Simulation summary

Calculations on BaIrZnGa₂ [P4/mmm, #123] with r2SCAN yield a formation energy per atom of -0.56 eV per atom.
Calculations on BaCuCo₂Cl₈ [P-1, #2] with r²SCAN+U+rVV10 yield a formation energy per atom of -1.38 eV per atom.
Calculations on La₄AuZn [Pnma, #62] with r2SCAN yield a formation energy per atom of -0.40 eV per atom.
Calculations on TlRhCl6 [C2] with r²SCAN+rVV10 yield a formation energy per atom of -0.96 eV per atom.
With r2SCAN, we obtain for Nb₃Ru [Fm-3m, #225] a formation energy per atom of -0.23 eV per atom.
With r2SCAN, we obtain for CaAgAu₂Ga [I-4m2, #119] a formation energy per atom of -0.47 eV per atom.
Calculations on Cs₂NaMnBr₆ [P-3m1, #164] with r²SCAN+U+rVV10 yield a formation energy per atom of -1.58 eV per atom.
With r2SCAN, we obtain for Cu₃ZnW₄O₁₆ [P1, #1] a formation energy per atom of -1.88 eV per atom.
Calculations on Tl₃Ba₂NpTe₆ [C2/m, #12] with r²SCAN+rVV10 yield a formation energy per atom of -1.06 eV per atom.
With r²SCAN+rVV10, we obtain for C5H6ClNO5 [P-1] a formation energy per atom of -0.25 eV per atom.
With r²SCAN+rVV10, we obtain for Li4SmY3Te8 [R-3m] a formation energy per atom of -1.53 eV per atom.
Calculations on C₁₄H₂₆CuO₂₀S₂ [P-1, #2] with r²SCAN+rVV10 yield a formation energy per atom of -0.79 eV per atom.
With r2SCAN, we obtain for BaPdAuZn [R3m, #160] a formation energy per atom of -0.62 eV per atom.
With r2SCAN, we obtain for YAu4In3 [R-3m] a formation energy per atom of -0.45 eV per atom.
With r2SCAN, we obtain for Ru₂Si [Pnma, #62] a formation energy per atom of -0.40 eV per atom.
Calculations on FePd₁₂Ga₃ [P4/mmm, #123] with r2SCAN yield a formation energy per atom of -0.38 eV per atom.
Calculations on RhIrCuGe [F-43m, #216] with r2SCAN yield a formation energy per atom of -0.25 eV per atom.
Calculations on Tl₂LaNpSe₄ [P2/m, #10] with r²SCAN+rVV10 yield a formation energy per atom of -1.50 eV per atom.
With r2SCAN, we obtain for GaV₄N₂S [P-6m2, #187] a formation energy per atom of -0.97 eV per atom.
Calculations on CePu2Br8 [Cm] with r²SCAN+U yield a formation energy per atom of -2.05 eV per atom.
Calculations on K2ThGe2O6 [C2/m] with r2SCAN yield a formation energy per atom of -2.43 eV per atom.
Calculations on Rh8Zn5B4 [Cmmm] with r2SCAN yield a formation energy per atom of -0.47 eV per atom.
With r²SCAN+rVV10, we obtain for LiInPaSe₃ [P2₁/m, #11] a formation energy per atom of -1.19 eV per atom.
With r²SCAN+U+rVV10, we obtain for CsMnFeCl₆ [P312, #149] a formation energy per atom of -1.54 eV per atom.
Calculations on RbRa₂AtO₆ [R-3, #148] with r2SCAN yield a formation energy per atom of -1.70 eV per atom.
Calculations on Cs₂BaCaBr₆ [Pmmn, #59] with r²SCAN+rVV10 yield a formation energy per atom of -2.24 eV per atom.
With r2SCAN, we obtain for Ba₃Ru₄Ga₄ [I-43m, #217] a formation energy per atom of -0.27 eV per atom.
Calculations on K₂NaP [P6₃/mmc, #194] with r²SCAN+rVV10 yield a formation energy per atom of -0.42 eV per atom.
Calculations on Mg₂InNbO₆ [R3, #146] with r2SCAN yield a formation energy per atom of -2.69 eV per atom.
Calculations on NiPd₈Al₂ [Immm, #71] with r2SCAN yield a formation energy per atom of -0.43 eV per atom.
Calculations on TiMnRhIr [F-43m, #216] with r2SCAN yield a formation energy per atom of -0.78 eV per atom.
Calculations on Ni2CuAl [P4/mmm] with r2SCAN yield a formation energy per atom of -0.39 eV per atom. Measurements on Ni2CuAl (alloy, Pm-3m) find a formation enthalpy of -155.6 kJ/mol (high-temperature direct reaction calorimetry).